Computed values

At the DFT (r2SCAN) level, the (10-1) Zr₆C₃O₂ surface [C2/m, no. 12] shows a work function of 2.9 eV. According to r2SCAN+U, Cu₈CoAl₁₅O₃₂ [C2/m, no. 12] has a largest atomic moment of 0.74 μB, a magnetisation of 0.00 T and a lead of parallel spins over the best other order of -5 meV per magnetic atom. According to DFT (r2SCAN), the (113) surface of Mg3NiGa3 [C2/m] (no spin) has a work function of 4.0 eV. According to the study of a defect (r2SCAN, along one configuration coordinate), a substitutional Mn impurity at the vanadium site in magnesium orthovanadate [Cmce, no. 64] has a width of the defect's emission band at half its height, at 300 K of 0.65 eV and a defect's Huang-Rhys factor of 10.4. According to DFT (r2SCAN), the (10-11) Lu₃Fe₇Co₂ surface [R-3m, no. 166] has a surface energy of 1.9 J/m². At the hybrid DFT (HSE06) level, Mg6MnO8 [Fm-3m] shows a net moment of 0.0 μB per atom. According to DFT (r2SCAN), the (221) Fe₃Co surface [P4/mmm, no. 123] has a surface energy of 2.8 J/m². At the hybrid DFT (HSE06) level, Ba₇SrGe₈O₂₄ [P1, no. 1] shows a calculated band gap of 5.5 eV. At the DFT (r2SCAN) level, the (010) Hf₃TiV₈ surface [Cm, no. 8] shows a work function of 3.7 eV. At the DFT (r2SCAN) level, NiIrGe2 [P21/m] shows a calculated band gap of 0.0 eV. At the DFT (r2SCAN) level, the (031) Mn₂Ni₅Ge surface [Pbam, no. 55] shows a surface energy of 2.0 J/m². According to DFT (r2SCAN), FeRh₆In₃ [P2₁/m, no. 11] has an energy of formation of -0.3 eV per atom. According to DFT (r2SCAN), Mg₆NiO₈ [Cmmm, no. 65] has a volume of 10 Å³ per atom. At the DFT (r2SCAN) level, WIr₂ [Pnma, no. 62] shows a shear modulus of 209 GPa and a Young's modulus of 528 GPa. At the DFT (r2SCAN) level, the (103) surface of Sc2Ni3IrSi4 [P4mm] (slab: large) shows an adsorption energy of F by r2SCAN of -2.034 eV. According to G0W0 from r2SCAN, before the exciton, lutetium oxysulfide [P-3m1, no. 164] has a calculated band gap by G0W0, before the exciton of 4.77 eV. At the DFT (r2SCAN) level, Zr2CuGe4 [Cmcm] shows a volume of 17 Å³ per atom. According to DFT (r2SCAN), Dy₅SiS₅ [C2/m, no. 12] has an energy of formation of -2.1 eV per atom. At the r2SCAN+rVV10 level, Li₃La₃In₈ [Immm, no. 71] shows a volume of 25 Å³ per atom. According to hybrid DFT (HSE06), SrCa₃V₁₂O₃₂ [C2/m, no. 12] has a density of 3.38 g/cm³ and an energy above competing phases of 17 meV/atom. According to hybrid DFT (HSE06), Ca₃Bi₂Se₆ [R-3m, no. 166] has a calculated band gap of 1.5 eV. At the DFT (r2SCAN) level, the (001) Ca₂Ni₇AlP₃ surface [I-4m2, no. 119] shows an adsorption energy of O by r2SCAN of -1.24 eV, an adsorption energy of C by r2SCAN of 3.41 eV and an adsorption energy of C less that of O by r2SCAN of 4.65 eV. At the DFT (r2SCAN) level, CaAg2In [Fm-3m] shows a net moment of 0.0 μB per atom. Experimentally, SiO2 (P42/mnm) has an optical gap of 8.75 eV (single crystal, 290 K, optical absorption threshold). At the hybrid DFT (HSE06) level, silica [C2/m, no. 12] shows a calculated least direct gap of 7.46 eV. According to DFT (r2SCAN), Ca3MgIn2 [Cmmm] has a shear modulus of 21 GPa and a Young's modulus of 52 GPa. According to DFT (r2SCAN), Ni7GeSi16 [Fm-3m] has a net moment of 0.0 μB per atom. At the DFT (r2SCAN) level, LaHf₄N₆ [Cmcm, no. 63] shows a volume of 13 Å³ per atom. According to DFT (r2SCAN), ZrTiInN [P-3m1, no. 164] has a bulk modulus of 143 GPa. At the DFT (r2SCAN) level, ZrTiIr [Pnma, no. 62] shows a density of 9.98 g/cm³, an energy above competing phases of 24 meV/atom, a cohesive energy of 6.65 eV/atom and a states at Fermi level of 0.75 per eV per atom. At the r2SCAN+rVV10 level, the (0001) surface of BaGeTeO6 [P-6c2] shows an ionization potential of 4.2 eV. According to DFT (r2SCAN), the (111) W₂₄Mo₇Ge surface [Fm-3m, no. 225] has a surface energy of 3.3 J/m². According to DFT (r2SCAN), Ru₂Ir₃ [C2/c, no. 15] has a bulk modulus of 365 GPa.